Crystal, Symmetry, measured, Functional, Volume per atom [A^3/atom]
monoclinic Ag₅SbTe₆, C2/m, -, r²SCAN+rVV10, 25.3
Zr2TiAu, P42/mmc, -, DFT (r2SCAN), 19.6
tetragonal TlInGa₂Br₈, I4̄m2, -, r²SCAN+rVV10, 36.4
Cu2PdAl, F-43m, -, DFT (r2SCAN), 12.9
orthorhombic Nb₂Pd₂Pt, Immm, -, DFT (r2SCAN), 15.8
tetragonal ordered Mg₀.₇₅Zn₀.₂₅Ag₃, P4/mmm, -, DFT (r2SCAN), 17.2
A15 Nb₃Pt, -, volume 16.96 Å³/atom (diffraction), DFT (r2SCAN), 17.3
tetragonal Sr₂Ga₇Ge, P4̄m2, -, DFT (r2SCAN), 21.2
orthorhombic LaMgSi₃, Cmcm, -, DFT (r2SCAN), 20.6
Ni2Pt, I41/amd, -, DFT (r2SCAN), 12.3
monoclinic MgRuAl₁₁, C2/m, -, DFT (r2SCAN), 16.4
tetragonal Y₅Ir₄Pd, P4/mmm, -, DFT (r2SCAN), 20.2
triclinic KAg₂PtF₈, P1̄, -, DFT (r2SCAN), 14.8
tetragonal ScMg₂ZrAg₂Au₂, P4̄m2, -, DFT (r2SCAN), 18.7
tetragonal ordered Mg₀.₂Zn₀.₈Pt, P4/mmm, -, DFT (r2SCAN), 14.4
trigonal Rb₃Li₂AgF₉, P3̄m1, -, DFT (r2SCAN), 14.9
tetragonal Ga₅AlSn, P4/mmm, -, DFT (r2SCAN), 19.8
Mg2PtSn, P63/mmc, -, DFT (r2SCAN), 19.5
CaMgIn, P-62m, -, DFT (r2SCAN), 26.9
orthorhombic Tl₂BiSbS₄, Imma, -, r²SCAN+rVV10, 25.8
ScFePd6, Fm-3m, -, DFT (r2SCAN), 15.0
tetragonal ordered Sc₃In₀.₇₅Ga₀.₂₅, P4/mmm, -, DFT (r2SCAN), 22.7
monoclinic RbLaCdO₃, P2₁/m, -, DFT (r2SCAN), 19.9
cubic Ta₆RhIr, Pm3̄, -, DFT (r2SCAN), 17.0
orthorhombic CaInF₅, Immm, -, DFT (r2SCAN), 16.7
Yb4Cu2Sn5, Pmmn, "volume 24.60 Å³/atom (293 K, diffraction)", DFT (r2SCAN), 24.4
monoclinic NaErP₄O₁₂, P2₁/c, -, DFT (r2SCAN), 12.4
orthorhombic Ba₃B₂N₄, Immm, Ba3B2N4 (P212121): volume 19.25 Å³/atom (diffraction), DFT (r2SCAN), 19.0
orthorhombic Y₂NpO₆, Immm, -, r²SCAN+U, 12.5
rhombohedral Ce₃Pm₄YN₈, R3̄m, -, DFT (r2SCAN), 16.2
orthorhombic Ti₃BO, Cmcm, -, DFT (r2SCAN), 11.5
monoclinic AgPdBr₅, C2/c, -, r²SCAN+rVV10, 26.9